Calculated properties

According to HSE, NaTlMnH6 [F-43m] (remark: not the ground state) has a net magnetization of 0.33 μB/atom.
According to r²SCAN, Na2SiMoN4 [I-4, tetragonal] (+1.5% biaxial strain in the (001) plane) has a calculated lowest direct band-gap energy E_dir of 2.875 eV.
At the SevenNet-l3i5 (machine-learned potential) level, GaAu3Ca2 [R-3m, rhombohedral] shows a bulk modulus B of 66 GPa.
According to GGA-PBEsol, Zn2PbSeTe2 [P3m1, trigonal] has an atomic volume of 30.5 Å3/atom.
Measurements on Mn4Si7 (P-4c2) find a smallest direct gap of 0.9 eV (film, optical absorption). At the HISS level, Mn4Si7 [P-4c2, tetragonal] (-1.6% uniaxial strain along [001]) shows a calculated lowest direct band-gap energy E_dir of 1.612 eV.
At the HSE06@PBE level, RbYO2 [R-3m] (+1.12% shear strain between [11-20] and [1-100]) shows a calculated E_gap of 5.31 eV.
At the MACE-MPA-0 (machine-learned potential) level, Rh21B6Sn2 [Fm-3m] shows a polycrystalline shear modulus in the Voigt-Reuss-Hill approximation of 72.15 GPa, a Young's modulus (Voigt–Reuss–Hill average) of 197.2 GPa, an elastic stiffness coefficient c11 of 353.9 GPa, an elastic stiffness coefficient c12 of 193.0 GPa, an elastic stiffness coefficient c44 of 67.08 GPa and a Poisson's ratio (Voigt–Reuss–Hill average) of 0.367.
According to SevenNet-0+D3(BJ) (machine-learned potential), B2S2O9 [C2, monoclinic] (+1% biaxial strain in the (001) plane) has an atomic volume of 11.0 Å3/atom.
According to r²SCAN, SbAs3Te6 [P21/m, monoclinic] (+3.6% biaxial strain in the (001) plane) has an atomic volume of 33.4 Å3/atom.
In experiments on CO2 (Pa-3) at ambient pressure, the volume is 14.82 Å³/atom (150 K, diffraction). According to r2SCAN+D3(BJ), CO2 (carbon dioxide) [R-3m, rhombohedral] (at 1 GPa) has an atomic volume of 12.7 Å3/atom.
At the GGA-PBEsol level, ordered Ti1.5Zr0.5BiP [P3m1, trigonal] (P3m1 order with 27% unlike pairs) shows a D(E) averaged from about 0.4 eV below to about 0.4 eV above EF of 0.515 states/eV per atom.
According to MACE-MPA-0 (machine-learned potential), Sn4CuCoNi2 [P-3m1, trigonal] has a bulk modulus B of 101 GPa.
At the LDA level, Al2CuSe4 [R-3m, rhombohedral] (remark: doubtful: it includes the strain energy of another functional's geometry) shows an enthalpy of formation of -0.57 eV atom⁻¹.
At the PET-OMat-S (machine-learned potential) level, TaMoAsP [Imm2] (+1.5% uniaxial strain along [100]) shows a strain energy of 1.921 meV per atom and a uniaxial stress (tension positive) of 2.469 GPa.
According to r²SCAN, InIr7 [Fm-3m, cubic] has a bulk modulus B of 327 GPa.
According to r²SCAN, Al5PtCo4 [P4/mmm, tetragonal] (+1.6% biaxial strain in the (001) plane) has an atomic volume of 12.1 Å3/atom.
At the GGA-PBEsol level, Ga4ZnMn5 [P4/mmm, tetragonal] (+2.4% biaxial strain in the (001) plane) shows a D(E) averaged from about 0.2 eV below to about 0.2 eV above EF of 0.546 states/eV per atom, a spin polarization ratio near the Fermi energy of -36.85 %, a largest local spin magnetic moment μ_spin of 2.583 Bohr magnetons and an average in-plane normal stress (+ tensile, − compressive) of 4.057 GPa.
At the LDA level, WHf2SSe5 [Cm] (remark: doubtful: it includes the strain energy of another functional's geometry) shows an enthalpy of formation of -1.00 eV atom⁻¹.
At the GGA-PBEsol level, an ultrathin sheet of USbAsO6 (+1% biaxial strain in its plane) shows a strain energy of 0.841 meV per atom and a mean in-plane 2D stress (positive = tensile) of 0.667 N/m.
According to DD-RSH-CAM, PICl6 [P-421m, tetragonal] (at 4 GPa) has a calculated lowest direct band-gap energy E_dir of 4.908 eV and a median photon energy hν for optical transitions of 10.62 eV.
According to rVV10, GeSe2 [I-42d] (remark: doubtful: it relaxed to a cell whose proportions differ from the given one's by over 8%) has a hole effective mass (harmonic mean over directions) of 0.327 m_e.
At the rMS-RPBEl level, Cr2PbO5 [P21/m, monoclinic] (remark: not the ground state) shows a largest local spin magnetic moment μ_spin of 1.887 Bohr magnetons.
According to MACE-MPA-0 (machine-learned potential), NbZnAgO4 [C2, monoclinic] (C2 order) has an atomic volume of 13.5 Å3/atom.
According to HSE, PtBa4P [P2/m, monoclinic] (remark: doubtful: it includes the strain energy of another functional's geometry) has an enthalpy of formation of -0.81 eV atom⁻¹.
At the PBEsol+DMFT level, CuScO3 [R-3c, rhombohedral] shows a long-time d-shell moment in the paramagnet (maximum over sites) of 0.145 Bohr magnetons, a largest unscreened (instantaneous) d-shell local moment of 0.964 Bohr magnetons and a ratio of the quasiparticle effective mass to the band mass of 1.382.
At the GGA-PBEsol level, PbAgKSe2 [P2/c, monoclinic] shows a conduction-band effective mass of 0.51 m_e.
At the PBEsol+DMFT level, RuLa5Se4 [I4/m, tetragonal] shows a long-time d-shell moment in the paramagnet (maximum over sites) of 0.075 Bohr magnetons, a largest unscreened (instantaneous) d-shell local moment of 1.480 Bohr magnetons and a ratio of the quasiparticle effective mass to the band mass of 1.012.
According to B1WC, C2HgN2Se2 [C2/m, monoclinic] has a calculated E_gap of 2.90 eV.
At the MACE-MPA-0 (machine-learned potential) level, Ga4BAs4Sb [R3m, rhombohedral] shows a lowest q = 0 optical phonon frequency ν_opt (minus sign if imaginary) of 38.18 cm^-1.
According to HSE, YP5 (yttrium pentaphosphide) [P21/m, monoclinic] (+3% uniaxial strain along [100]) has a length of lattice vector a of 5.092 Å, a cell parameter along the b axis of 9.326 Å, a length of lattice vector c of 5.310 Å, a crystal density of 3.283 g/cm³, a mean nearest-neighbor separation of 2.293 Å and a shortest P–neighbor distance in the first coordination shell of 2.154 Å.
At the OFR2 level, PtAgKF6 [P312, trigonal] (-1% biaxial strain in the (0001) plane) shows an atomic volume of 17.1 Å3/atom.
At the AM05 level, CoCdMgAs2O8 [P1, triclinic] (-0.8% biaxial strain in the (001) plane) shows a net magnetization of 0.23 μB/atom.